Calculated properties

Within revPBE, rock-salt TiN (Fm-3m) (+3% biaxial strain in the (001) plane, other dimensions held) is found to have a density of electronic states g(E) within roughly 0.2 eV on either side of the Fermi level of 0.465 states/eV per atom and an average band velocity magnitude at EF of 6.531 10⁵ m/s.
MgZn3O4 (P3m1) (-3% biaxial strain in the (0001) plane) was studied in r2SCAN, where its calculated band gap equals 1.51 eV. When MgZn3O4 (alloy, P63mc) is measured, the band gap is 3.83 eV (film, optical absorption).
ordered In0.25Al0.75P (R3m, no. 160) (+0.75% biaxial strain in the (10-10) plane) was studied in GFN1-xTB (tight binding), where its volume equals 22.9 Å^3/atom.
BaTiTe3 (P63/mmc, no. 194) was studied in r2SCAN, where its density of electronic states g(E) within roughly 0.2 eV on either side of the Fermi level equals 0.394 states/eV per atom.